Simulation summary

At the r²SCAN level, Y2Zn2Te (R-3m, No. 166) shows an atomic volume of 24.2 Å³/atom.
At the r²SCAN level, Li2Cu3 (P-1) shows an atomic volume of 13.2 Å³/atom.
At the r²SCAN level, ErYAl2O6 (Pmc21) shows an atomic volume of 10.1 Å³/atom.
At the r²SCAN level, WC-type vanadium(III) nitride shows an atomic volume of 8.5 Å³/atom. As measured, VN (Fm-3m) has a volume of 8.77 Å³/atom (diffraction).
At the r²SCAN level, Ti3NbAl2C2 (P3m1) shows an atomic volume of 14.0 Å³/atom.
According to r²SCAN, niobium tin carbide MAX phase (P63/mmc, No. 194) has an atomic volume of 15.9 Å³/atom.
According to r2SCAN+rVV10, Mg2ZnS3 (Cmc21, No. 36) has an atomic volume of 21.4 Å³/atom.
According to r²SCAN, ZrTaC2 (R-3m) has an atomic volume of 12.0 Å³/atom.
At the r²SCAN level, CuZn2GaS4 (I-42m) shows an atomic volume of 19.1 Å³/atom. Experimentally, CuZn2GaS4 (I-42m) has a volume of 19.03 Å³/atom (299 K, diffraction).
At the r²SCAN level, Mo2AsP3 (Cm, No. 8) shows an atomic volume of 15.3 Å³/atom.
According to r²SCAN, La2MgNi16 (R3m, No. 160) has an atomic volume of 13.0 Å³/atom.
At the r²SCAN level, Sc3PbN (Pm-3m, No. 221) shows an atomic volume of 17.9 Å³/atom.